First-principles data

Experiment gives Na2Te (Fm-3m) at ambient pressure a density of 2.9 g/cm³. Experiment gives Na2Te (fluorite, Fm-3m) at ambient pressure a = 7.31 Å (X-ray diffraction). According to PBEsol, antifluorite Na2Te (at 6 GPa) has a unit-cell edge length a of 6.788 angstrom, a mass density of 3.686 g/cm3, an average distance from each atom to its closest neighbor of 2.939 angstrom, a smallest first-neighbour distance of sodium of 2.939 angstrom, a longest Na bond length in the first coordination shell of 2.939 angstrom and a ΔV/V of -17.49 %.

At the r²SCAN level, defect chalcopyrite CdAl2S4 (I-4) (remark: doubtful) shows an orientationally averaged effective hole mass (harmonic average) of 1.954 m_e.

When K3OI (Pm-3m) at ambient pressure is measured, the volume is 29.49 Å³/atom (diffraction). At the PBEsol level, K3OI (Pm-3m) (at 6 GPa) shows a V/N of 24.3 Å³ per atom.

According to PBEsol, tetragonal YC2 (I4/mmm) (-3% uniaxial strain along [001]) has a lowest optical phonon frequency at Γ (imaginary shown as negative) of 326.0 cm^-1.

According to revPBE+D3, cubic AlP (-1% biaxial strain in the (001) plane) has an orientationally averaged effective hole mass (harmonic average) of 0.348 m_e, a ΔE vs. the undeformed cell of 1.660 meV atom⁻¹ and an average in-plane stress (tensile positive) of -1.308 GPa.

As measured, BP (cubic, F-43m) has a formation enthalpy of -27.6 kcal/mol, or -0.598 eV/atom (298 K). According to MS2, BP (P63/mmc) has a ΔEf of 0.89 eV atom⁻¹.

Experiment gives ZnTe (F-43m) at ambient pressure a volume of 28.22 Å³/atom (diffraction). At the bond-order (force field) level, zinc-blende ZnTe (at 2 GPa) shows a V/N of 26.6 Å³ per atom.

In experiments on unstrained CaF2 (Fm-3m), the volume is 13.59 Å³/atom (diffraction). At the PBEsol level, cubic CaF2 (-1% biaxial strain in the (001) plane) shows a V/N of 13.1 Å³ per atom.

At the PET-MAD-S 1.6 (machine-learned potential) level, the lithium oxide Li2O (Fm-3m) shows a lattice thermal conductivity (κxx + κyy + κzz)/3 at room temperature of 27.05 W/m-K and a Tr(κL)/3 at room temperature with zero isotopic mass variance of 28.45 W/m-K.

Measurements on unstrained Sn (I41/amd) find a volume of 27.05 Å³/atom (diffraction). At the PBEsol level, β-Sn (I41/amd) (+3% biaxial strain in the (001) plane) shows a V/N of 28.0 Å³ per atom.

As measured, GeO2 (rutile, P42/mnm) at ambient pressure has an optical gap of 5.35 eV (direct-allowed transition). At the GW (G0W0@PBE) level, rutile GeO2 (P42/mnm) (at 3 GPa) shows a theoretical smallest valence-to-conduction band gap at the same k-point of 3.823 eV.

According to HSE06@PBE, LiBGeO4 (I-4) (+1.6% biaxial strain in the (001) plane, other dimensions held) has a theoretical smallest valence-to-conduction band gap at the same k-point of 6.801 eV.

According to PBEsol, rock-salt ScSb (Fm-3m) (at 1.5 GPa) has a λ of 0.116 and a mean free path of electrons at room temperature of 26.20 nm.

When ZnF2 (P42/mnm) at ambient pressure is measured, the band gap is 7.0 eV. According to PBEsol, rutile ZnF2 (at 12 GPa) has a theoretical smallest valence-to-conduction band gap at the same k-point of 3.449 eV.

According to GFN1-xTB (tight binding), ordered In0.5Ga0.5P (P3m1) has a V/N of 24.1 Å³ per atom.

Experimentally, KI (Fm-3m) at ambient pressure has an optical gap of 5.8 eV (lowest absorption peak). According to GW (G0W0@PBE), B1 KI (at 4 GPa) has a theoretical smallest valence-to-conduction band gap at the same k-point of 6.482 eV.